{"formula": "tetragonal ordered K0.5Na1.5Te", "sg": "P-4m2", "xc": "PBE", "volumetric mass density [g/cm³]": 2.772, "mean nearest-neighbor separation [Å]": 3.257, "cell length a [Å]": 5.359, "c [Å]": 7.577, "mean separation ⟨d⟩ between potassium and its 4 closest neighbors [Å]": 3.361, "mean separation ⟨d⟩ between sodium and its 4 closest neighbors [Å]": 3.257}
{"formula": "nickel monosilicide", "case": "(001)-cut slab, about 9 Å thick, with Pd for the outermost Ni", "xc": "PBEsol", "mean nearest-neighbor separation [Å]": 2.338, "thickness t measured between outermost atomic centres [Å]": 7.770, "minimum distance d_min from a substitution site to any atom in the rest of the slab [Å]": 2.333}
{"formula": "tetragonal Cs2FI", "sg": "P4/mbm", "xc": "GW (G₀W₀@PBE)", "theoretical bandgap [eV]": 5.3}
{"formula": "(11-20) rhombohedral germanium telluride surface", "case": "10.4 Å film", "xc": "PBE", "EA [eV]": 4.1, "measured": "GeTe (R3m): electron affinity = 4.2 eV (2e+20 carriers per cm³, from Al-Al2O3-GeTe junction, tunnelling)"}
{"formula": "ordered Sn0.75Ge0.25O", "case": "two-dimensional (2D) nanosheet", "xc": "HSE06", "remark": "doubtful", "EA [eV]": 2.8}
{"formula": "alpha-Bi2O3", "sg": "P21/c", "xc": "MACE-MPA-0 (machine-learned potential)", "ΔH_f [eV/atom]": -1.4, "measured": "formation enthalpy = -574 kJ/mol, or -1.19 eV/atom (monoclinic, 298 K)"}
{"formula": "NaCl-type gadolinium nitride", "xc": "PBE", "ΔH_f [eV/atom]": -1.6, "measured": "formation enthalpy = -331 kJ/mol (rock salt)"}
{"formula": "orthorhombic TaWCN", "sg": "Pmm2", "case": "neutral nitrogen vacancy defect (VN), 32-atom cell, from the pure elements", "xc": "PBEsol", "defect formation energy [eV]": 4.4}
{"formula": "cubic ordered Zn2Sn0.5Si0.5O4", "sg": "F-43m", "case": "neutral hydrogen interstitial (H_i), 28-atom cell", "xc": "PBE", "maximum host-atom displacement [Å]": 0.424}
{"formula": "MgSnSi2O6", "sg": "C2/c", "xc": "PBEsol", "ΔH_f [eV/atom]": -2.6}
{"formula": "(010) monoclinic ordered In0.8Al0.2P0.6Sb0.4 surface", "sg": "Cm", "case": "8.5 Å film", "xc": "revPBE+D3(BJ)", "theoretical bandgap [eV]": 1.2}
{"formula": "(100) orthorhombic ordered In0.4Al0.6P0.8As0.2 surface", "sg": "Imm2", "case": "4.0 Å film", "xc": "PBE", "IP [eV]": 5.9}
{"formula": "(10-10) wurtzite gallium nitride surface", "case": "11.0 Å film", "xc": "PBEsol", "IP [eV]": 5.7, "measured": "GaN (P63mc): ionisation energy = 7.5 eV (p-type; sum of electron affinity and band gap)"}
{"formula": "tetragonal ordered InTe0.5Se0.5", "sg": "P4/mmm", "xc": "r²SCAN", "transverse sound velocity v_t of the polycrystalline aggregate [km/s]": 1.896, "Θ_D (elastic) [K]": 208.1}
{"formula": "Sr3In", "sg": "Fm-3m", "xc": "LDA", "density of states N(E) averaged over approximately E_F ± 0.4 eV [states/eV per atom]": 0.798}
{"formula": "(010) orthorhombic SnSi5 surface", "sg": "Imm2", "case": "5.9 Å film, hydrogen-capped", "xc": "r²SCAN", "surface energy referenced to the bulk and molecular H2 [J/m^2]": 0.143}
{"formula": "trigonal ordered Na6ZnSe0.5S3.5", "sg": "P3m1", "xc": "PET-OMat-S (machine-learned potential)", "mean atomic volume [Å³/atom]": 22}
{"formula": "tetragonal ordered Hf0.25Zr0.5Ti0.25O2", "sg": "I-4", "case": "neutral hafnium antisite on the zirconium site (HfZr) (8-fold site), 24-atom cell, from the pure elements", "xc": "SevenNet-l3i5 (machine-learned potential)", "defect formation energy [eV]": -0.5}
{"formula": "(10-10) wurtzite mercury telluride surface", "case": "12.0 Å film", "xc": "PBEsol", "IP [eV]": 4.9, "measured": "HgTe (F-43m): ionisation energy = 5.5 eV (photoelectric threshold)"}
{"formula": "monoclinic NbSnS4", "sg": "P2/m", "xc": "PBE", "density of states N(E) averaged over approximately E_F ± 0.4 eV [states/eV per atom]": 0.353}
{"formula": "Se", "sg": "P3121", "xc": "PBE+D3(BJ)", "cell length a [Å]": 4.068, "c [Å]": 5.129, "measured": "a = 4.36, c = 4.95 Å (gray, 298 K)"}
{"formula": "trigonal NbVN2", "sg": "P3m1", "xc": "PET-MAD-S 1.6 (machine-learned potential)", "elastic tensor component C44 [GPa]": 26.32}
{"formula": "trigonal Sn3S5Se", "sg": "P3m1", "case": "neutral tin vacancy defect (VSn) (site 1 of 3), 36-atom cell, from the pure elements", "xc": "PBE+D3(BJ)", "remark": "doubtful", "defect formation energy [eV]": 3.7}
{"formula": "rhombohedral ordered Hg0.2Zn0.8S", "sg": "R3m", "case": "chlorine atom occupying a sulfur lattice site (ClS) (site 3 of 5), 20% Cl", "xc": "PBEsol", "cell length a [Å]": 3.867, "c [Å]": 49.89, "average distance from the dopant site to its 4 nearest neighbors [Å]": 2.571, "relative variation of the volume per atom [%]": 5.754}
{"formula": "(111) L12 AuCu3 surface", "sg": "Pm-3m", "case": "8.6 Å film", "xc": "SCAN", "density of states N(E) averaged over approximately E_F ± 0.2 eV [states/eV per atom]": 0.271}
{"formula": "VW2Si6", "sg": "C2/m", "xc": "PBE", "theoretical bandgap [eV]": 0.0}
{"formula": "D019 Fe3Ge", "sg": "P6_3/mmc", "xc": "LDA", "density of states N(E) averaged over approximately E_F ± 0.2 eV [states/eV per atom]": 1.028, "spin polarization P close to the Fermi level [%]": -19.50, "max. atomic spin moment m_s [μB]": 1.942, "measured": "ordered moment = 2 μB (hexagonal kagome, Mn3Sn type, for Fe)"}
{"formula": "monoclinic ordered InTe0.5Se0.25S0.25", "sg": "Cm", "xc": "r2SCAN+D3(BJ)", "mean separation ⟨d⟩ between indium and its 4 closest neighbors [Å]": 2.736}
{"formula": "CoFe", "sg": "R-3m", "xc": "PBEsol", "net magnetization [μB/atom]": 2.1, "measured": "CoFe (Pm-3m): saturation moment per atom = 2.4 μB (nearly complete atomic order)"}
{"formula": "tetragonal Zr2Rh", "sg": "I4/mcm", "case": "palladium atom occupying a rhodium lattice site (PdRh), 1 in 8", "xc": "PET-OMat-S (machine-learned potential)", "ΔE_sub [eV]": 0.3}
{"formula": "rock-salt InN", "sg": "Fm-3m", "xc": "PBE", "remark": "doubtful: the gap is so narrow that the bands may be crossed or inverted", "theoretical bandgap [eV]": 0.1, "measured": "InN (P63mc): band gap = 0.7 eV (approximate)"}
{"formula": "orthorhombic SiWO4", "sg": "Cmmm", "xc": "LDA", "density of states N(E) averaged over approximately E_F ± 0.2 eV [states/eV per atom]": 0.296}